Simulation summary

According to PBEsol+D3(BJ), hcp cadmium metal(0001) [P63/mmc] (film thickness 10.6 Å) has a work function of 3.9 eV. When Cd (P63/mmc) is measured, the work function is 4.04 eV (approximate, photoelectric threshold).
According to PET-OMat-S (machine-learned potential), GeLaPt2Si [Pmm2] (remark: without LO-TO splitting) has a highest zone-center phonon of 323 cm⁻¹.
At the r2SCAN+D3(BJ) level, BiSbSeTe2 [R3m] shows a formation energy of -0.3 eV per atom.
According to PBE, the (001) surface of WMoSi4 [I41/amd] (7.8 Å film) (remark: doubtful: it includes the strain energy of another functional's geometry) has a surface energy of 2.4 J/m².
At the PBEsol level, the (11-20) surface of AgCuClBr [P3m1] (6.0 Å film) shows an electron affinity of 4.1 eV.
At the PBEsol level, iridium monosilicide(001) [P213] (film thickness 7.1 Å) shows a work function of 4.8 eV. Experiment gives IrSi (Pnma) a work function of 5.08 eV (photoemission in UHV).
According to LDA, Ge4MgO6Sn [Pmm2] (remark: doubtful: it includes the strain energy of another functional's geometry) has an energy of mixing from MgSn5O6 and MgGe5O6 in the Pmm2 structure of 0.165 meV/atom.
According to PBE+D3(BJ), a sheet of V2CO2 [I-4m2] (2 layers) has a magnetic moment of 0.1 μB per atom.
According to r2SCAN, AuInO2(10-10) [R-3m] (film thickness 3.8 Å) has a work function of 5.8 eV.
According to HSE06@PBE, a slab model of the (001) surface of lead(II) selenide (~9 Å thick, outermost Pb replaced by Sn) has an ionization energy of 4.4 eV.
At the PBE+D3(BJ) level, substitutional sulfur on the selenium site (6-fold site) in a sheet of LiSbSe2 (1 in every 16 substituted) shows an electron affinity of 4.4 eV.
At the PW91 level, MgTe2Zn(11-20) [R3m] (film thickness 6.6 Å) shows an ionization energy of 5.5 eV.
At the optB88-vdW level, a neutral vacant lanthanum site in KLaO6Ti2 [P4/mmm] (pure-element reservoirs, 40-atom supercell) (remark: doubtful: it includes the strain energy of another functional's geometry) shows a formation energy of 13.0 eV.
According to PBEsol, N2ScY [C2/m] has a lattice constant a of 10.95 Å, a lattice constant b of 3.305 Å, a lattice constant c of 5.740 Å and a β of the conventional cell of 100.1 °.
According to PBEsol, FeB-type titanium monosilicide [Pnma] has a volume of 15 Å³ per atom.
According to PBE, substitutional lead on the germanium site (site 1 of 3) in GeSn [P3m1] (1 in every 12 substituted) has a density of states within about 0.4 eV of the Fermi level of 0.154 states/eV per atom.
At the PBEsol level, Cd6HgSe8Zn [P1] shows a hole mass (harmonic mean over directions) of 0.118 m_e and an energy of mixing from Cd3ZnSe4 and Cd3HgSe4 in the Pc structure of -0.436 meV/atom.
According to BLYP, a neutral vacant nitrogen site (site 2 of 4) in germanium(IV) nitride [P31c] (Ge-rich limit, 28-atom supercell) (remark: doubtful: it includes the strain energy of another functional's geometry) has a formation energy of 2.4 eV.
At the vdW-DF-cx level, neutral antisite sulfur on the selenium sublattice (site 2 of 3) in In4SSe3 [P3m1] (pure-element reservoirs, 32-atom supercell) (remark: doubtful: it includes the strain energy of another functional's geometry) shows a formation energy of -0.2 eV.
According to PET-OMat-S (machine-learned potential), NaNdS2(11-20) [R-3m] (film thickness 4.1 Å) has a surface energy of 0.6 J/m².
At the PBE level, MnOTeZn(11-20) [P3m1] (film thickness 5.9 Å) shows a magnetic moment of 1.2 μB per atom.
At the HSE06 level, HfO6RuSr2(100) [I4/m] (film thickness 11.4 Å) (remark: doubtful: differences from other cells or methods may come from unequal k-meshes, smearings or other settings) shows a largest spin moment on one atom of 1.188 μB.
According to PBE, neutral antisite vanadium on the hafnium sublattice in Hf2O8TiV [P2/m] (24-atom supercell) has a net spin moment of the cell of 3 μB and a largest spin moment on one atom of 0.769 μB.
According to PBEsol, Sb2Sn2Ti3(001) [C2/m] (film thickness 10.7 Å) has a density of states within about 0.2 eV of the Fermi level of 0.854 states/eV per atom.